Simulation summary

- antifluorite Ca2Si: HSEsol enthalpy of formation -0.49 eV/atom; vs experiment: Ca2Si (Pnma): formation enthalpy -168 kJ/mol (powder, 298 K, Knudsen effusion mass spectrometry and microbalance)
- Ag2CuO(SeO3) (space group P21/m): r2SCAN+rVV10 ρ 6.40 g/cc, energy above the lowest-energy combination of other phases 82 meV per atom, cohesive energy 3.63 eV/atom
- FeSi2P4 (space group Cm): r2SCAN+rVV10 ρ 3.68 g/cc, cohesive energy 4.37 eV/atom
- Ga4Bi3Sb (space group P-43m): r2SCAN+rVV10 enthalpy of formation -0.04 eV/atom
- MgSi3 (space group R-3m): r2SCAN average volume per atom 19.4 Å³ per atom
- SnSi5 (space group Cmce): r2SCAN magnetic moment 0.00 μB/atom
- SbB2O3F3 (space group P-1): r2SCAN+rVV10 enthalpy of formation -2.53 eV/atom
- Cs3LiGe4 (space group Pnma): HSE06 calculated Eg (direct) 1.60 eV, calculated energy gap including spin-orbit interaction 1.60 eV, ρ 4.03 g/cc, energy above the lowest-energy combination of other phases -21 meV per atom
- Cu4VO4 (space group P21/c): r2SCAN+U (remark: the magnetic order is undecided) site magnetic moment (max.) 0.85 Bohr magnetons, magnetization 0.11 T, magnetic energy difference ΔE = E_other − EFM (lowest-energy other order) 1 meV per magnetic atom
- 1T-GeS2 (space group P-3m1): vdW-DF-cx average volume per atom 19.5 Å³ per atom; vs experiment: GeS2 (I-42d): volume 22.88 Å³/atom (diffraction)
- MgSc2ZrO6 (space group Ibca): r2SCAN average volume per atom 11.8 Å³ per atom
- Pd3Sn2Se2 (space group R-3m): r2SCAN+rVV10 G-modulus 22 GPa, elastic modulus (E) 61 GPa
- ZnHfMoO6 (space group P-1): r2SCAN calculated band gap 2.73 eV
- TiIr3O8 (space group P2): PBEsol magnetic moment 0.00 μB/atom
- YFe (space group Pnma): PBEsol average volume per atom 19.8 Å³ per atom
- MgZn4Te4Se (space group R3m): HSE06+D3 average volume per atom 27.2 Å³ per atom
- cubic perovskite NaSbO3: r2SCAN enthalpy of formation -1.66 eV/atom
- BaMoS3 (space group P21/m): r2SCAN magnetic moment 0.00 μB/atom
- (110) Heusler TiMnCo2 surface: r2SCAN specific surface energy 2.55 J/m^2
- Ba3YWAs5 (space group P-1): r2SCAN enthalpy of formation -1.11 eV/atom
- (0001) FeIr3 surface (space group P63/mmc): r2SCAN work function φ 5.23 eV
- K2HgSn (space group P63/mmc): HSE06 with spin-orbit coupling Eg,dir − Eg (HSE06+SOC) 0.12 eV, spin–orbit lowering of the HSE06 gap Eg -0.39 eV
- Ni4Pd4Cu (space group I4/mmm): r2SCAN+DMFT at 600 K with a fixed double counting, paramagnetic Eg (DMFT, paramagnetic) 0.0 eV, largest unscreened (instantaneous) local moment along one axis within DMFT 1.06 Bohr magnetons, largest persistent on-site moment along one axis in the paramagnetic DMFT solution 0.50 Bohr magnetons
- Pd5Te3 (space group P2): r2SCAN+rVV10 ρ 9.30 g/cc, energy above the lowest-energy combination of other phases 23 meV per atom, cohesive energy 4.07 eV/atom, density of states at the Fermi energy 0.32 per eV per atom
- In2HfTi2Mo4S14 (space group P21): r2SCAN enthalpy of formation -1.11 eV/atom
- Ba2CaY2C3 (space group P21/m): r2SCAN (remark: the magnetic order is undecided) magnetic moment 0.01 μB/atom
- Cu2NiWS6 (space group P21): r2SCAN+rVV10 (remark: the magnetic order is undecided) site magnetic moment (max.) 0.65 Bohr magnetons, magnetization 0.00 T, absolute value of the spin polarization at EF 0.00 %, magnetic energy difference ΔE = E_other − EFM (lowest-energy other order) -2 meV per magnetic atom
- AgPbSnSbTe4 (space group Pmmm): r2SCAN bulk modulus K 48 GPa
- PtTaTe2 (space group P21/m): the learned potential PET-MAD, at its own relaxed structure and not DFT's MLIP-relaxed volume 25.12 Å³ per atom, MLFF-predicted E_form after MLFF relaxation -0.415 eV/atom, ΔE_MLIP vs. competing phases (all phases MLIP-relaxed) 113 meV per atom
- AlN (space group Pm-3n): G₀W₀@HSE06 minimum direct energy gap Eg from HSE06-based G₀W₀ 5.13 eV, difference between the lowest direct and fundamental band gaps (E_dir − Eg) from G₀W₀ on top of HSE06 0.00 eV; vs experiment: AlN (F-43m): smallest direct gap 5.93 eV (film, spectroscopic ellipsometry)
- Li5N (space group Pmma): r2SCAN average volume per atom 14.5 Å³ per atom
- Sr2YbSi3O9 (space group C2/c): r2SCAN average volume per atom 14.4 Å³ per atom